Calculated properties

Q: What does r2SCANh give for orthorhombic SiS2?
A: The volume is 26.6 Å^3/atom.
Experimentally, SiS2 (Ibam) has a volume of 24.65 Å³/atom (diffraction).

Q: What does PBEsol, at 300 K with vibrations, on the crystal relaxed again in that give for rock-salt CsH?
A: The volume is 32.4 Å^3/atom.
When it is measured, the volume is 32.40 Å³/atom (diffraction).

Q: What does LAK give for P-phase NbNaO3 (space group Pbcm, orthorhombic)?
A: The volume is 12.0 Å^3/atom.
Experiment gives it a volume of 11.89 Å³/atom (diffraction).

Task: estimate the r2SCAN0 result for rhombohedral CsGeBr3 (space group R3m).
Answer: unit cell dimension a 7.968 Å and c-axis length 10.175 Å
Experiment gives it a = 7.905, c = 9.976 Å (powder X-ray diffraction).

Task: estimate the HSE06, corrected for spin-orbit coupling result for Nb2Tl4S11 (space group P-1, triclinic).
Answer: calculated Eg^dir 2.08 eV

Q: What does revTPSS give for Mg2Si (space group Fm-3m, cubic)?
A: The E_form is -0.17 eV per atom.
Experimentally, it has a formation enthalpy of -67 kJ/mol.

Q: What does BLYP give for PbO (space group P4/nmm, tetragonal) (remark: it relaxed far from the starting structure)?
A: The ε∞ is 2.64.

Task: estimate the r2SCAN+D4 result for 413 MAX phase Ti4AlN3.
Answer: E_form -1.70 eV per atom

Q: What does HSE give for orthorhombic AlSmO3?
A: The effective isotropic shear modulus μ is 124 GPa, the Young's modulus (isotropic average) is 307 GPa, the isotropic Poisson ratio ν is 0.242, the elastic modulus C11 is 302 GPa, the elastic modulus C12 is 113 GPa and the elastic modulus C13 is 115 GPa.
In the lab, it shows a shear modulus of 123 GPa (perovskite, isotropic aggregate).

Task: estimate the revTPSS result for CrCl2 (space group Pnnm, orthorhombic).
Answer: volume 23.5 Å^3/atom
Experiment gives CrCl2 (Pnnm) a volume of 23.00 Å³/atom (diffraction).

Task: estimate the PBE+U result for orthoferrite FeSmO3 (space group Pnma, orthorhombic).
Answer: volume 12.0 Å^3/atom
Measurements on FeSmO3 (Pnma) find a volume of 11.63 Å³/atom (diffraction).

Q: What does PET-MAD, Reuss's bound at 300 K, on a structure that the potential relaxed and DFT didn't give for ZrSiS (space group P4/nmm, tetragonal)?
A: The bulk modulus B is 117 GPa.
Experiment gives ZrSiS (P4/nmm) a bulk modulus of 141 GPa (tetragonal PbFCl-type, high-pressure synchrotron XRD).

Q: What does GGA-PBEsol give for BaPd(IO3)4 (space group P1)?
A: The volume is 16.2 Å^3/atom.
When it is measured, the volume is 16.60 Å³/atom (293 K, diffraction).

Task: estimate the r2SCAN+D3 result for alpha-La2S3.
Answer: volume 24.9 Å^3/atom
As measured, it has a volume of 25.78 Å³/atom (diffraction).

Q: What does revTPSS give for MoSi2-type CuHf2 (space group I4/mmm, tetragonal)?
A: The E_form is -0.15 eV per atom.

Task: estimate the r²SCAN result for Fe2BP3O12 (space group P63/m) (remark: in its own antiferromagnetic order).
Answer: magnetization M 0.00 Bohr magnetons per atom

Task: estimate the vdW-DF3-opt2 result for C54-TiSi2.
Answer: effective isotropic shear modulus μ 114 GPa, Young's modulus (isotropic average) 270 GPa, isotropic Poisson ratio ν 0.188, elastic modulus C11 312 GPa, elastic modulus C12 28.4 GPa and elastic modulus C13 85.1 GPa
Measurements on it find a shear modulus of 116.9 GPa (single crystal, Hill average of Nakamura's measured elastic constants), a Young's modulus of 258.9 GPa (293 K) and a Poisson's ratio of 0.188 (single crystal, Hill average of Nakamura's measured elastic constants).

Task: estimate the GGA-PBEsol result for InYBa2Te5 (space group Cmc2_1, orthorhombic).
Answer: calculated Eg^dir 0.62 eV
Measurements on it find a band gap of 1.36 eV (powder, diffuse reflectance).

Task: estimate the r2SCANh result for forsterite (Mg2SiO4).
Answer: calculated bandgap 6.62 eV
Experimentally, it has a band gap of 8.8 eV (forsterite).

Task: estimate the optB86b-vdW result for InCdCsTe3 (space group C2/c, monoclinic).
Answer: calculated Eg^dir 1.22 eV
Measurements on it find a band gap of 1.78 eV (direct).

Q: What does HLE17 give for HgGdCsSe3 (space group Cmcm, orthorhombic) (geometry: r2SCAN-rVV10)?
A: The calculated Eg^dir is 0.80 eV.
Measurements on HgGdCsSe3 (Cmcm) find a band gap of 2.54 eV (orthorhombic, single crystal, (010) face).

Task: estimate the r²SCAN result for MnBaO3 (space group P6_3mc, hexagonal) (remark: in its own antiferromagnetic order).
Answer: magnetization M 0.00 Bohr magnetons per atom

Task: estimate the PBE+D3 result for Ba(IO3)2·H2O (space group C2/c).
Answer: calculated bandgap 3.61 eV

Task: estimate the rVV10 result for Al5Y3O12 garnet.
Answer: bulk modulus B 172 GPa
When it is measured, the bulk modulus is 186 GPa (garnet).